wolframite-type magnesium wolframate (P2/c, No. 13) by DFT-PBEsol → atomic volume 11.0 Å3/atom; vs measured: volume = 11.00 Å³/atom (diffraction)
Sc₄YN₅ (C2/m, No. 12) by DFT-PBE → G_VRH 141.8 GPa, Young's modulus (Voigt–Reuss–Hill average) 339.1 GPa, Poisson's ratio (Hill) 0.196, aggregate compressional wave velocity VP 8.999 km/s, aggregate shear-wave velocity VS 5.536 km/s, Debye temperature ΘD from the average sound velocity 791.0 K
InGaNAs (P3m1, No. 156) by DFT-PBEsol → lowest zone-center optical phonon frequency (negative if imaginary) 67.47 cm-1
IrRhAl2 (P4/mmm), +2% biaxial strain in the (001) plane by PET-OMat-S (machine-learned potential) (remark: without LO-TO splitting) → highest Γ-point phonon frequency 391 cm-1